Computed values

Q: What does PBEsol give for hexagonal CaPb₉Co₂ [P6/mmm, hexagonal]?
A: The magnetic moment is 0.1 μB per atom.

Task: estimate the PBEsol result for tetragonal GeCS₄ [I4̄, tetragonal].
Answer: bulk modulus 35 GPa

Task: estimate the MACE-MPA-0 (machine-learned potential) result for rhombohedral La₂O₃ (lanthanum oxide) [R3̄c, rhombohedral].
Answer: volume 18 Å³ per atom
As measured, La2O3 (Ia-3) has a volume of 18.62 Å³/atom (diffraction).

Q: What does PBE give for Ru2Ni2SiGe [P3m1]?
A: The density of states within about 0.2 eV of the Fermi level is 0.729 states/eV per atom.

Task: estimate the PBEsol result for orthorhombic W₂MoSi₆ [Fmmm, orthorhombic] (-0.75% uniaxial strain along [001]).
Answer: lattice constant a 4.530 Å, lattice constant b 7.829 Å, lattice constant c 13.48 Å, density 8.783 g/cm³, mean distance to the nearest neighbour 2.589 Å and shortest distance from Mo to its first shell of neighbours 2.590 Å

Task: estimate the MACE-MPA-0 (machine-learned potential) result for rhombohedral BiScO₃ (bismuth scandate) [R3̄c, rhombohedral].
Answer: lowest optical phonon at the zone centre (negative if imaginary) -147.0 cm⁻¹

Q: What does SCAN give for hexagonal Ba₃S₂Se [P6̄m2, hexagonal]?
A: The elastic Debye temperature is 227.1 K.

Task: estimate the RPBE result for an ultrathin sheet of MoSe₂ (molybdenum diselenide) (+0.5% biaxial strain in its plane).
Answer: electron affinity 4.0 eV

Task: estimate the HSE06@PBE result for InAlN2 [P3m1] (+2% uniaxial strain along [0001], other dimensions held).
Answer: computed smallest direct gap 1.716 eV
Experimentally, Al0.5In0.5N (alloy, wurtzite, P63mc) has an optical gap of 2.56 eV (film, sputtered on sapphire, degenerate n-type 10^20-10^21 cm-3, Burstein-Moss shifted).

Task: estimate the SevenNet-0 (machine-learned potential) result for trigonal In₆P₅As [P3m1, trigonal] (remark: without LO-TO splitting).
Answer: highest zone-center phonon 316 cm⁻¹

Q: What does WC give for MgHf2O5 [Cmcm]?
A: The computed band gap is 4.9 eV.

Task: estimate the PBEsol result for θ-Ga₂Cu (on the lattice of Al2Cu).
Answer: density of states within about 0.2 eV of the Fermi level 0.326 states/eV per atom, shear modulus (Hill average) 32.68 GPa, Young's modulus (Hill average) 87.36 GPa, elastic constant C11 158.3 GPa, elastic constant C12 23.22 GPa and elastic constant C13 80.64 GPa

Q: What does PBEsol give for orthorhombic SrHfO₃ (strontium hafnate) [Imma, orthorhombic] (-1% uniaxial strain along [100])?
A: The lowest optical phonon at the zone centre (negative if imaginary) is 78.44 cm⁻¹, the mean electronic relative permittivity is 4.438 and the long-wavelength refractive index (mean over directions) is 2.107.

Task: estimate the PET-OMat-S (machine-learned potential) result for NaCl-type tungsten mononitride.
Answer: energy relative to the wurtzite structure 381.4 meV/atom

Task: estimate the r²SCAN result for Ba3Hf2SnO9 [P-3m1].
Answer: computed band gap 4.9 eV

Q: What does GFN1-xTB (tight binding) give for rhombohedral InAl₃P₄ [R3m, rhombohedral] (+1.5% biaxial strain in the (10-10) plane)?
A: The energy relative to the unstrained cell is 3.990 meV/atom and the mean in-plane stress, positive in tension is 1.852 GPa.